{"formula": "Zn3SiGe2N6", "sg": "C2/m", "xc": "PBEsol", "calculated energy band gap [eV]": 1.1}
{"formula": "Al2 In1 N3", "sg": "Cmc2₁, no. 36", "case": "V_N× (3-fold site), 48-atom cell, from the pure elements", "xc": "PBE", "E_form [eV]": 4.2}
{"formula": "YMn6Si4Ge2", "sg": "P6/mmm", "xc": "PBEsol", "density of electronic states g(E) within roughly 0.4 eV on either side of the Fermi level [states/eV per atom]": 0.619, "near-E_F spin polarization [%]": 12.00, "maximum local spin moment [μB]": 1.862}
{"formula": "B8 Nb1 Zr3", "sg": "P6/mmm, no. 191", "xc": "PBE", "polycrystalline shear wave velocity [km s⁻¹]": 5.950, "Debye temperature from elastic constants [K]": 903.5}
{"formula": "zirconium diphosphide", "sg": "Pnma, no. 62", "case": "(010) facet, 3.5 Å film", "xc": "RPBE", "density of electronic states g(E) within roughly 0.2 eV on either side of the Fermi level [states/eV per atom]": 0.321}
{"formula": "Nb1 S1 Se3 W1", "sg": "P3m1, no. 156", "case": "Se_S×, 24-atom cell, from the pure elements", "xc": "PBE+D3(BJ)", "E_form [eV]": 0.5}
{"formula": "In3Al2P5", "sg": "R3m", "case": "(11-20) surface, 4.1 Å film", "measured": "In3Al2P5 (alloy, P63mc): band gap = 2.23 eV (nanostructure, 300 K, photoluminescence)", "xc": "PBEsol", "calculated energy band gap [eV]": 2.0}
{"formula": "Ge2 La1 Ni2", "sg": "I4/mmm, no. 139", "case": "(100) facet, 6.2 Å film", "xc": "LDA", "work function φ [eV]": 4.0}